First-principles data

crystal; space group; case; theory; remark; result; experiment
B2 TiRu; Pm-3m; -; DFT (r2SCAN); -; "crystal density 8.549 g/cm³; ⟨d_NN⟩ 2.659 angstrom; unit-cell parameter a 3.070 angstrom; ⟨d_NN⟩ (Ti site, 8-fold coordination) 2.659 angstrom"; a = 3.06 Å (CsCl type)
Sr2MnSnO6; P4/mmm; -; DFT-PBE; not the ground state; magnetic moment per atom 0.30 Bohr magnetons per atom; -
Ni3Cu3InSn; Pmm2; -; DFT (r2SCAN); -; "near-Fermi-level density of states (DOS, window half-width ≈ 0.2 eV) 0.641 states/eV per atom; spin polarization near the Fermi level -34.69 %; largest local magnetic moment (spin contribution) 0.417 Bohr magnetons"; -
ZrSiC2; P63mc; -; DFT-PBE; -; average volume per atom 13.4 Å³ per atom; -
zinc-blende ZnO; -; -; DFT (LDA); -; average volume per atom 11.4 Å³ per atom; ZnO (P63mc): volume = 11.90 Å³/atom (298 K, diffraction)
NiCu4; C2/m; -3% biaxial strain in the (001) plane; WC; -; "near-Fermi-level density of states (DOS, window half-width ≈ 0.2 eV) 0.433 states/eV per atom; strain energy per atom 15.83 meV per atom; average in-plane normal stress (+ tensile, − compressive) -8.055 GPa"; -
GeSi3O8; P3; -; DFT-PBEsol; -; calculated smallest direct gap 4.577 eV; -
CaHfMn4Si4; C2/m; -; DFT-PBEsol; -; magnetic moment per atom 0.67 Bohr magnetons per atom; -
ilmenite-type MnGeO3; R-3; -; hybrid DFT (HSE06); -; "calculated smallest direct gap 3.644 eV; largest local magnetic moment (spin contribution) 4.556 Bohr magnetons"; ordered moment = 4.6 μB (for Mn, at 4.2 K, by neutron diffraction, on a powder)
Ni2NCl; P-4m2; -; DFT-PBEsol; -; average volume per atom 12.4 Å³ per atom; -
NaLiS2; P3m1; +1% biaxial strain in the (0001) plane; TASK; -; electron band mass 0.71 m_0; -
ScInN2; R-3m; +1% biaxial strain in the (10-10) plane; DFT-PBE; -; lowest zone-centre optic mode frequency (negative when imaginary) 113.9 cm⁻¹; -
RuNi2Si6; P-3m1; -; PET-OMat-S (machine-learned potential); -; "elastic stiffness c44 32.51 GPa; Poisson's ratio from the Hill-averaged bulk and shear moduli 0.403; polycrystalline P-wave velocity 6.166 km/s; transverse wave speed c_T in a polycrystalline solid 2.489 km/s; Debye characteristic temperature from elastic data 348.4 K"; -
Ge2CO2; -; sheet; DFT-PBEsol; -; lowest zone-centre optic mode frequency (negative when imaginary) 166.0 cm⁻¹; -
Zr2CuZnSi4; P-4m2; -; PET-OMAD-S (machine-learned potential); -; formation enthalpy -0.60 eV per atom; -
PbSiSb2; R3m; at 1 GPa; rev-vdW-DF2; -; "unit-cell parameter a 3.751 angstrom; unit-cell parameter c 29.38 angstrom; crystal density 6.662 g/cm³; ⟨d_NN⟩ 2.716 angstrom; shortest Pb–neighbor distance in the first coordination shell 3.163 angstrom; distance from lead to the furthest atom in its first coordination sphere 3.450 angstrom"; -
Ti; Im-3m; -; DFT-PBE; -; "crystal density 4.608 g/cm³; ⟨d_NN⟩ 2.819 angstrom; unit-cell parameter a 3.255 angstrom; ⟨d_NN⟩ (Ti site, 8-fold coordination) 2.819 angstrom"; density = 4.32 g/cm³ (β, bcc, high-temperature phase, actual measurement temperature unclear), a = 3.307 Å (beta, bcc (W type), above 900 C)
rock-salt TiN; Fm-3m; -; revPBE; -; "near-Fermi-level density of states (DOS, window half-width ≈ 0.2 eV) 0.406 states/eV per atom; mean Fermi speed 7.284 10⁵ m/s"; -
AgAl; Cmmm; -; DFT-PBEsol; -; "unit-cell parameter a 2.870 angstrom; cell length b 5.010 angstrom; unit-cell parameter c 4.567 angstrom; crystal density 6.819 g/cm³; ⟨d_NN⟩ 2.697 angstrom"; -
PbTaSbO6; F-43m; -; DFT-PBE; -; electron band mass 0.34 m_0; -
Pb4SSe3; I4/mmm; -; hybrid DFT (HSE06); -; calculated energy band gap 0.63 eV; -
Ca3SnO; Pm-3m; on the lattice of Sr3SnO; DFT-PBEsol; -; "⟨d_NN⟩ 2.756 angstrom; ⟨d_NN⟩ (Ca site, 2-fold coordination) 2.545 angstrom"; -
HfSi2N4; Cc; -; DFT-PBE; -; average volume per atom 10.9 Å³ per atom; -
La2FeAlO6; R-3; +1.5% biaxial strain in the (0001) plane, other dimensions held; DFT-PBE; not the ground state; "⟨d_NN⟩ 2.057 angstrom; shortest Al–neighbor distance in the first coordination shell 1.946 angstrom; distance from aluminum to the furthest atom in its first coordination sphere 1.946 angstrom"; -